Calculated properties

- BaH2 (Pnma): HSE E$_{f}$ -0.58 eV/atom; vs experiment: formation enthalpy -172 kJ/mol, or -0.594 eV/atom (α, PbCl2 type, 298 K)
- S4 Ta1 Tl3 (I$\bar{4}$3m, No. 217): B3LYP cell parameter a 8.017 Å; vs experiment: a = 7.67 Å (diffraction)